Ca3SnSe4 (P4/mmm, #123), -1.6% (001) biaxial strain | hybrid DFT (HSE06) | V/N: 25.9 Å^3/atom
Zn2RhCu (P4mm, #99) | DFT (r2SCAN) | density of states N(E) averaged over approximately E_F ± 0.2 eV: 0.390 states/eV per atom | ⟨v_F⟩: 5.733 10⁵ m/s | directionally averaged bare plasma frequency: 5.666 eV | ω_p (basal plane): 5.660 eV | Drude ħω_p (c-axis component): 5.679 eV | (ρλ)_avg over directions: 10.81 10⁻¹⁶ Ω m²
Pb3Ta2O8 (R-3m, #166), at the lattice parameters of Ba3Ta2O8 | hybrid DFT (HSE06) | calculated smallest valence-to-conduction band gap at the same k-point: 4.365 eV
S (Cmcm), at 6 GPa | rVV10 | V/N: 20.1 Å^3/atom; vs measured: S (Fddd) at ambient pressure: volume = 25.78 Å³/atom (diffraction)